- ordered Sn0.4Ge0.6Se0.2Te0.8 (space group Cm): rev-vdW-DF2 calculated widest gap near the Fermi level 0.400 eV, calculated gap between filled and empty levels 0.400 eV
- SrYCuS3 (space group Cmcm), Sc substituting for Y, 1 in 6: vdW-DF3-opt1 calculated widest gap near the Fermi level 1.167 eV, calculated gap between filled and empty levels 1.167 eV
- I6Na2SnSr (space group R3), Li_Na (site 2 of 2), 1 out of 6: HISS calculated widest gap near the Fermi level 3.938 eV, calculated gap between filled and empty levels 3.938 eV
- Li7O6Ta (space group R3), In_Li (site 1 of 3), 1 out of 14: AM05 (remark: doubtful) calculated widest gap near the Fermi level 2.014 eV
- Na2PtSe2 (space group Cmc21), Li substituting for Na (8-fold site), 1 in 12: HISS calculated widest gap near the Fermi level 2.272 eV, calculated gap between filled and empty levels 2.272 eV
- ordered In0.5Ga0.25Al0.25P (space group Pm), As_P (site 3 of 8), 1 out of 16: HSE06 hybrid DFT calculated widest gap near the Fermi level 2.019 eV, calculated gap between filled and empty levels 2.019 eV [measured: undoped In0.5Ga0.25Al0.25P (alloy, F-43m): band gap = 2.25 eV (disordered alloy, at direct-indirect crossover composition)]
- I5In4Tl (space group C2/m), Hg_In (site 2 of 2), 1 out of 12: r2SCAN meta-GGA calculated widest gap near the Fermi level 1.438 eV, calculated gap between filled and empty levels 0.000 eV
- InN3Sc2 (space group Cmcm): HSE06 hybrid DFT calculated widest gap near the Fermi level 1.758 eV, calculated gap between filled and empty levels 1.758 eV
- Al5As3GaP3 (space group Pm), neutral V_As (site 1 of 3), periodic cell with 24 atoms: HSE06 hybrid DFT (remark: doubtful) calculated widest gap near the Fermi level 0.684 eV, net spin moment of the cell 0.500 μB, largest spin moment on one atom 0.052 μB
- BC4N4Tl (space group C2/c), P_C, 1 out of 16: HSE06 hybrid DFT calculated widest gap near the Fermi level 2.346 eV, calculated gap between filled and empty levels 2.346 eV, net spin moment of the cell 1 μB, largest spin moment on one atom 0.420 μB
- Rb2K4SbBi (space group P-6m2), Cs substituting for Rb (next to 3 Bi and 6 K), 1 in 6: mBJ calculated widest gap near the Fermi level 1.061 eV, calculated gap between filled and empty levels 1.061 eV
- InTaO4 (space group Cmmm): HSE06 hybrid DFT calculated widest gap near the Fermi level 4.150 eV, calculated gap between filled and empty levels 4.150 eV
- GeNbO6Sc (space group P42nm), Fe_Ge, 12.5% Fe doping: HSE06 hybrid DFT calculated widest gap near the Fermi level 2.095 eV, calculated gap between filled and empty levels 2.095 eV, net spin moment of the cell 4 μB, largest spin moment on one atom 3.438 μB
- CdCu2S2Se2Si (space group C2), Ga_Cd, 1 out of 4: HSE06 hybrid DFT calculated widest gap near the Fermi level 0.451 eV, calculated gap between filled and empty levels 0.000 eV
- Ag6F8Sr (space group R-3), Br_F (7-fold site), 1 out of 16: HSE06 hybrid DFT calculated widest gap near the Fermi level 2.241 eV, calculated gap between filled and empty levels 2.241 eV
- BaO4Sc2 (space group I41/amd), Lu_Sc, 1 out of 8: LC-ωPBE calculated widest gap near the Fermi level 10.15 eV, calculated gap between filled and empty levels 10.15 eV
- CsCu3O2 (space group P-3m1), Zn_Cu, 1 out of 18: DFT-LDA calculated widest gap near the Fermi level 0.984 eV, calculated gap between filled and empty levels 0.098 eV
- Sr2SnO4 (space group P42/ncm), Cr substituting for Sn, 1 in 4: DD-RSH-CAM (remark: doubtful) calculated widest gap near the Fermi level 4.843 eV [measured: undoped Sr2SnO4 (Cmce): optical gap = 4.6 eV (roughly, at an unstated temperature, by optical absorption)]
- HfO6V2 (space group C2/m): r2SCAN+rVV10 (remark: doubtful) calculated widest gap near the Fermi level 1.654 eV
- ordered PbS0.75Se0.25 (space group P2/m): HSE06 hybrid DFT calculated widest gap near the Fermi level 0.756 eV, calculated gap between filled and empty levels 0.756 eV
- AsBe13Te12 (space group P-1), middle pair: HSE06+D3(BJ) calculated widest gap near the Fermi level 2.214 eV, calculated gap between filled and empty levels 0.000 eV
- SiC2N4 (space group Pn-3m), Au substituting for Si, 1 in 8: r2SCAN+D3(BJ)-ATM calculated widest gap near the Fermi level 4.192 eV, calculated gap between filled and empty levels 0.122 eV
- ordered Sn0.0625Si0.4375Ge0.5 (space group Amm2): r2SCAN meta-GGA calculated widest gap near the Fermi level 0.669 eV, calculated gap between filled and empty levels 0.669 eV
- In2Ga4P3As3 (space group P1): HSE06 hybrid DFT calculated widest gap near the Fermi level 1.002 eV, calculated gap between filled and empty levels 1.002 eV